| Crystal | Symmetry | Case | Theory | Remark | Result | experiment |
|---|---|---|---|---|---|---|
| cubic TiNbFe4 | F-43m, no. 216 | neutral Fe-on-Nb antisite (FeNb), 24 atoms/cell | DFT-PBEsol | - | density of states within about 0.4 eV of the Fermi energy 1.291 states/eV per atom; spin polarization near EF -11.49 %; net spin magnetisation per cell 19.61 μ_B; largest single-site spin moment (m_max) 2.462 μ_B | - |
| orthorhombic BaCo2S3 | Cmcm, no. 63 | Se substituting for S (SeS) (4-fold site), 1 out of 12 | DFT-PBEsol | doubtful: it relaxed to a cell whose proportions differ from the given one's by over 8% | density of states within about 0.4 eV of the Fermi energy 0.768 states/eV per atom; spin polarization near EF 2.92 %; net spin magnetisation per cell 7.823 μ_B; largest single-site spin moment (m_max) 0.854 μ_B | - |
| orthorhombic AgCu2Al | Pmmn, no. 59 | (100) slab, d_slab = 12.9 Å | DFT-r2SCAN | - | mean nearest-neighbor separation 2.595 Å; film thickness measured between the outermost atomic centers 10.98 Å; minimum nearest-neighbour distance 2.552 Å | - |
| NbRh2Al | - | (110)-oriented film, ≈8 Å thick, Al → Cd substitution at the outermost Al sites | DFT-PBEsol | doubtful | density of states within about 0.2 eV of the Fermi energy 0.698 states/eV per atom | - |
| hexagonal MnCuGa | P6_3/mmc, no. 194 | - | DFT-PBEsol | - | formation energy from the elements -0.1 eV per atom | - |
| monoclinic ordered CoSn0.5Ge0.5 | P2_1/c, no. 14 | - | PET-OMat-S (machine-learned potential) | without LO-TO splitting | highest-frequency Γ mode without LO–TO splitting 292 cm^-1 | - |
| AlBN2 | R3m | - | DFT-HSE06 | - | computed minimum vertical band gap 5.380 eV | - |
| ZrTiSnS6 | - | neutral Sn-on-Ti antisite in a sheet, 36-atom cell, from the pure elements | PET-OMAD-S (machine-learned potential) | doubtful | E_f 2.7 eV | - |
| orthorhombic CoPTe | Pbca, no. 61 | - | DFT-HSE06 | - | density 7.226 g/cm^3; mean nearest-neighbor separation 2.324 Å; lattice parameter along the a axis 5.806 Å; lattice constant b 5.922 Å; lattice parameter c 11.63 Å; average distance from Te to its 4 nearest neighbors 2.538 Å | - |
| ThCr2Si2-type LaCo2P2 | I4/mmm, no. 139 | - | DFT-PBEsol | - | computed band gap Eg 0.0 eV | band gap = 0 eV (a metal, no gap) |
| Nb5Se4 | I4/m | Ta substituting for Nb (12-fold site), 1 in 15 | DFT-PBEsol | doubtful: the average over energy may be far from the value at the Fermi level itself, and can even change the other way | density of states within about 0.4 eV of the Fermi energy 0.549 states/eV per atom | - |
| Be12Nb | I4/mmm | - | DFT-PBEsol | - | density of states within about 0.4 eV of the Fermi energy 0.199 states/eV per atom | - |
| monoclinic Sn2Ge3S2Se3 | Cm, no. 8 | (010) slab, d_slab = 5.9 Å | DFT-PBEsol | - | mean nearest-neighbor separation 2.485 Å; film thickness measured between the outermost atomic centers 4.104 Å; minimum nearest-neighbour distance 2.217 Å | - |
| BaLa3 | - | (11-20)-oriented film, ≈11 Å thick, Ba → Eu substitution at the outermost Ba sites | DFT-PBEsol | - | magnetization M 0.6 μB per atom | - |
| hexagonal Zr3Co2Cu3 | P-62m, no. 189 | (10-10) slab, d_slab = 17.0 Å | DFT-PBEsol | - | surface formation energy 2.3 J/m^2 | - |
| tetragonal CsMg4PAs2 | P4/mmm, no. 123 | neutral P interstitial (P_i), 32-atom supercell, referenced to the pure elements | PET-OMat-S (machine-learned potential) | - | E_f 1.6 eV | - |
| tetragonal Y5Te | P4/mmm, no. 123 | (110) slab, d_slab = 8.0 Å | DFT-PBEsol | - | density of states within about 0.2 eV of the Fermi energy 1.512 states/eV per atom | - |
| In3AsSb2 | C2/m | Sn substituting for Sb (next to 5 In and 1 Sb), 1 in 8 | DFT-PBEsol | - | density of states within about 0.4 eV of the Fermi energy 0.379 states/eV per atom | - |
| orthorhombic LaHCl2 | Cmcm, no. 63 | - | rVV10 | - | electron effective mass m* 2.80 m_e | - |
| cubic K2HfTaO6 | Fm-3m, no. 225 | La substituting for K (LaK), 1 out of 8 | DFT-HSE06 | - | density of states within about 0.4 eV of the Fermi energy 0.246 states/eV per atom | - |
| orthorhombic CuSiO3 | Pmma, no. 51 | - | optB86b-vdW | not the ground state | largest single-site spin moment (m_max) 0.635 μ_B | - |
| hexagonal β-CuCNS | - | Co substituting for Cu (CoCu), 1 out of 8 | DD-RSH-CAM | - | computed max. energy gap near EF 3.793 eV; computed E_gap (HOMO-LUMO) 3.793 eV; net spin magnetisation per cell 2 μ_B; largest single-site spin moment (m_max) 1.934 μ_B | undoped CuCNS (P63mc): band gap = 3.6 eV |
| Sc4C2SSe | P-6m2 | (11-20) surface, 6.9 Å film | DFT (LDA) | doubtful: it includes the strain energy of another functional's geometry | surface formation energy 1.7 J/m^2 | - |
| Zr3Ti3Sn2Si | P-62m | - | DFT-PBEsol | - | bulk elastic modulus 125 GPa | - |
| orthorhombic ordered Ba0.5Sr1.5Si3 | Amm2, no. 38 | - | DFT-PBEsol | - | density of states within about 0.4 eV of the Fermi energy 0.469 states/eV per atom | - |
| infinite-layer CaCuO2 | - | Si substituting for Cu (SiCu), 1 out of 8 | r²SCAN+SOC | - | substitution energy -4.6 eV | - |
| monoclinic Sc4TiO4Se4 | C2/m, no. 12 | (100) slab, d_slab = 13.1 Å | DFT-PBEsol | - | surface formation energy 0.9 J/m^2 | - |
| triclinic KGeTe3 | P-1, no. 2 | - | DFT-PBEsol | - | formation energy from the elements -0.4 eV per atom | - |
| tetragonal MnFe9CoPt | P4mm, no. 99 | Al substituting for Fe (AlFe) (site 2 of 6), 1 out of 18 | DFT-r2SCAN | - | lattice parameter along the a axis 4.099 Å; lattice parameter c 8.826 Å; mean dopant–neighbour distance over the 8 closest atoms 2.521 Å; relative variation of the volume per atom 0.972 % | - |
| trigonal MnS2 | P-3m1, no. 164 | isolated sheet, 1 monolayer | rVV10 | - | mean nearest-neighbor separation 2.352 Å; geometric thickness (center to center of the outermost atoms) 2.677 Å; lattice parameter along the a axis 3.350 Å | - |
| rhombohedral YZnAsO | R-3m, no. 166 | - | DFT-HSE06 | - | volume 17 Å³ per atom | - |
| trigonal RhPt2Ga2 | P-3m1, no. 164 | - | r²SCAN-L | - | density of states within about 0.4 eV of the Fermi energy 0.243 states/eV per atom | - |